First-principles data

| crystal | symmetry | case | theory | remark | result | experiment |
|---|---|---|---|---|---|---|
| Sc5InN6(010) slab | Cmmm | 20.5 Å film | vdW-DF-cx | doubtful: it includes the strain energy of another functional's geometry | specific surface energy 1.6 J m-2 | - |
| zinc blende tin carbide | F-43m | B_Sn defect, 25% B | GGA-PBE | - | lattice constant a 4.769 Å; mean dopant-site bond length (CN = 4) 1.748 Å; volume change per atom -17.19 % | - |
| InAl2GaO6 | R3 | - | GW (G₀W₀@PBE) | - | calculated E_gap 5.2 eV | - |
| VTaC2(10-10) slab | R-3m | 5.3 Å film | GGA-PBEsol | - | work function Φ 4.4 eV | - |
| Pt3Se4Te2 | C2/m | - | GGA-PBEsol | doubtful: it relaxed to a cell whose proportions differ from the given one's by over 8% | ΔE_f -0.4 eV/atom | - |
| Cd6Se5Te | P3m1 | In_Cd defect (site 3 of 6), 1 in 18 | r²SCAN | - | lattice constant a 4.409 Å; c-axis lattice parameter 21.52 Å; mean dopant-site bond length (CN = 4) 2.732 Å; volume change per atom 1.028 % | - |
| Ga5P2As3 | R3m | - | GGA-PBE | - | calculated E_gap 0.9 eV | GaAs0.6P0.4 (alloy, F-43m): band gap = 1.91 eV (300 K) |
| Na4HF3 | Pm-3m | - | HSE06@PBE | - | calculated E_gap 6.6 eV | - |
| SnGeS4 | I4_1/a | ultrathin sheet, 3 layers | rev-vdW-DF2 | - | E_vac − E_VBM 5.7 eV | - |
| antimony triselenide | Pnma | - | PET-MAD-S 1.6+D3(BJ) (machine-learned potential) | - | volume per atom 28 Å³ per atom | volume = 27.09 Å³/atom (diffraction) |
| HfSSe | P3m1 | neutral V_S defect, 27-atom cell | PBE+D3(BJ) | - | average nearest-neighbor outward relaxation at the defect site 0.315 Å; largest displacement magnitude among host-lattice atoms 0.316 Å | - |
| In2SeS | P6_3mc | - | r²SCAN+D3(BJ) | - | calculated E_gap 1.0 eV | - |
| TaV4Mo | F-43m | neutral v_Mo defect, 24-atom cell | GGA-PBEsol | - | average nearest-neighbor outward relaxation at the defect site 0.016 Å; largest displacement magnitude among host-lattice atoms 0.095 Å | - |
| InGaAl2N4 | I-4 | - | HSE06@PBE | - | calculated direct gap E_g,dir 3.103 eV | - |
| silver(11-20) slab | R-3m | 7.1 Å film | SCC-DFTB (tight binding) | - | specific surface energy 1.3 J m-2 | Ag (Fm-3m): mean surface energy = 1.14 J/m² (crystal-vapor) |
| ZrWN2O2 | Pc | - | GGA-PBE | - | average electron effective mass 0.94 mₑ | - |
| silver chloride(10-10) slab | P6_3mc | 3.6 Å film | HSE06@PBE | - | calculated E_gap 3.3 eV | bulk AgCl (Fm-3m): band gap = 3.25 eV |
| cubic SrTiO3 | Pm-3m | V substituting for Ti, 25% V | revPBE | - | total magnetic moment per cell 1 Bohr magnetons; largest local spin magnetic moment μ_spin 0.797 Bohr magnetons | - |
| Li4Na2HgPb | P4/mmm | - | GGA-PBEsol | - | density of states within about 0.4 eV of the Fermi energy 0.399 states/eV per atom | - |
| Bi2Se2S | Pnma | - | PET-OMat-S (machine-learned potential) | doubtful: the cell and its end members may not have kept one structure | energy of mixing ΔE_mix (reference states: Bi2Se3 and Bi2S3, both in space group Pnma) 5.156 meV/atom | - |
| ScGe2SbSe5 | P3m1 | ultrathin sheet, 1 layer | HSE | doubtful | electron affinity χ 4.1 eV | - |
| EuF2 | Fm-3m | - | GGA-PBEsol | - | average Fermi velocity 0.838 10⁵ m/s; largest local spin magnetic moment μ_spin 6.663 Bohr magnetons | - |
| InGaS2 | R3m | ultrathin sheet, 1 layer | HSE06@PBE | doubtful | electron affinity χ 4.2 eV | - |
| ZrTiN2(010) slab | C2/m | 9.3 Å film | GGA-PBEsol | - | work function Φ 2.8 eV | - |
| TaNbN2 | P-6 | Zr_Ta defect (3-fold site), 1 in 9 | GGA-PBE | - | lattice constant a 5.244 Å; c-axis lattice parameter 5.851 Å; mean dopant-site bond length (CN = 3) 2.109 Å; volume change per atom 0.495 % | - |
| TaNb2N3 | P-62m | (10-10) surface, 13.4 Å film | GGA-PBE | - | specific surface energy 2.6 J m-2 | - |
| α-mercurous molybdate | C2/c | ultrathin sheet, 2 layers | rev-vdW-DF2 | - | average electron effective mass 0.48 mₑ | - |
| Ir2NiSi6(100) slab | Immm | 5.9 Å film | PET-OMat-S (machine-learned potential) | - | specific surface energy 1.3 J m-2 | - |
| Fe4Pt5Ni7 | Cmm2 | - | PET-OMat-S (machine-learned potential) | - | volume per atom 13 Å³ per atom | - |
| NaTh3(111) slab | Pm-3m | 11.4 Å film | r²SCAN | - | specific surface energy 0.8 J m-2 | - |
| PbSnI4 | R-3m | - | PET-OMat-S+D3(BJ) (machine-learned potential) | - | B_0 13 GPa | - |
| Ni5Pt3GeSi7 | Pm | - | PET-OMat-S (machine-learned potential) | - | Hill shear modulus 61.70 GPa; isotropic Young's modulus in the Voigt–Reuss–Hill (VRH) scheme 164.4 GPa; maximum zone-centre vibrational frequency of the computational cell 424.0 1/cm; energy of mixing ΔE_mix (reference states: Ni8GeSi7 and Pt8GeSi7, both in space group Pm) 8.562 meV/atom | - |